Hf3Sr2BaO9 (P-3m1) was studied in GGA-PBE, where its V/N equals 14 Å³ per atom.
Experimentally, unstrained Si3N4 (P63/m) has a volume of 10.39 Å³/atom (200 K, diffraction). Within CHGNet 0.3.0 (machine-learned potential), β-Si3N4 (P63/m) (-2% uniaxial strain along [1-100]) is found to have a V/N of 11 Å³ per atom.
Experimentally, Sn (I41/amd) has a volume of 27.05 Å³/atom (diffraction). BC8 Sn was studied in GGA-PBEsol, where its V/N equals 31 Å³ per atom.
ordered Ge1.5Si1.5N4 (Cc) (at 20 GPa) was studied in GGA-PBE, where its V/N equals 11 Å³ per atom.
In experiments on Na2TeO3 (P21/c), the volume is 14.67 Å³/atom (diffraction). Within GGA-PBEsol, Na2TeO3 (Pma2) is found to have a V/N of 16 Å³ per atom.
As measured, unstrained GaN (P63mc) has a volume of 11.52 Å³/atom (diffraction). Within Tersoff (force field), wurtzite GaN (P6_3mc) (+2.4% equibiaxial strain in (10-10)) is found to have a V/N of 12 Å³ per atom.
Within GGA-PBEsol, ScMg2SbO2 (I4/mmm) (at 4 GPa) is found to have a V/N of 14 Å³ per atom.
Within GGA-PBE, InZnNiSb (P3m1) (+0.5% equibiaxial strain in (0001)) is found to have a V/N of 20 Å³ per atom.
Co2Fe3 (Fmmm) (+0.75% equibiaxial strain in (001)) was studied in EAM (force field), where its V/N equals 12 Å³ per atom.
Within GFN1-xTB (tight binding), GeC (P3m1) is found to have a V/N of 12 Å³ per atom.
In the lab, InS (Pnma) shows a volume of 23.28 Å³/atom (diffraction). InS (Pnma) was studied in GGA-PBEsol, where its V/N equals 23 Å³ per atom.
Within PBE+U, MnCd6O8 (Fm-3m) is found to have a V/N of 14 Å³ per atom.
Measurements on unstrained AuBr (P42/ncm) find a volume of 28.02 Å³/atom (diffraction). AuBr (P4_2/ncm) (+0.8% equibiaxial strain in (001)) was studied in PBE+D3(BJ), where its V/N equals 27 Å³ per atom.
Pt2Pd2GeNi (Pmmm) was studied in GGA-PBEsol, where its V/N equals 16 Å³ per atom.
In experiments on BAs (F-43m), the volume is 13.63 Å³/atom (diffraction). cubic BAs (F-43m) was studied in GFN1-xTB (tight binding), where its V/N equals 13 Å³ per atom.
Within GGA-PBEsol, ordered Sn0.625Si0.375 (P1) (-1.6% equibiaxial strain in (001)) is found to have a V/N of 25 Å³ per atom.
Within GGA-PBEsol, ZrNb3C4 (R-3m) (-1% biaxial strain in the (0001) plane) is found to have a V/N of 11 Å³ per atom.
PbSrSn2O6 (P4/mmm) was studied in GGA-PBE, where its V/N equals 14 Å³ per atom.
SnHfS4 (Pc) was studied in SevenNet-l3i5 (machine-learned potential), where its V/N equals 21 Å³ per atom.
CuAgCl2 (R-3m) was studied in PET-OMat-S (machine-learned potential), where its V/N equals 19 Å³ per atom.
Within GFN1-xTB (tight binding), ZrS3 (P2_1/m) (+2% equibiaxial strain in (001)) (remark: doubtful: it relaxed to a cell whose proportions differ from the given one's by over 8%) is found to have a V/N of 19 Å³ per atom.
Within Stillinger-Weber (force field), ordered Cd0.5Hg0.5Se (R3m) is found to have a V/N of 28 Å³ per atom.
Within GGA-PBE, ThMn12-type Fe11TiDy (Imm2) is found to have a V/N of 13 Å³ per atom.
In experiments on BN (P63/mmc) at ambient pressure, the volume is 9.04 Å³/atom (diffraction). h-BN (P63/mmc) (at 1.5 GPa) was studied in r2SCAN+rVV10, where its V/N equals 9 Å³ per atom.
TiMo3N2 (Imm2) (+2% biaxial strain in the (001) plane) was studied in GGA-PBE, where its V/N equals 12 Å³ per atom.
Within PET-OMat-S (machine-learned potential), AlTi2C4 (Fd-3m) (at 9 GPa) is found to have a V/N of 11 Å³ per atom.
As measured, unstrained ScS (Fm-3m) has a volume of 17.23 Å³/atom (diffraction). rock-salt ScS (+1% equibiaxial strain in (001)) was studied in SCAN, where its V/N equals 18 Å³ per atom.
Ni2PdTiSi4 (Pm) was studied in GGA-PBEsol, where its V/N equals 13 Å³ per atom.
Within PET-OMat-S (machine-learned potential), PbSiGe2 (P3m1) is found to have a V/N of 27 Å³ per atom.
NbTaC2 (R-3m) was studied in vdW-DF-cx, where its V/N equals 11 Å³ per atom.
Ga2InP3 (Cm) (+0.75% strain applied along the [100] axis) was studied in LDA, where its V/N equals 21 Å³ per atom.
NiPt3Si4 (Pm) was studied in GGA-PBEsol, where its V/N equals 14 Å³ per atom.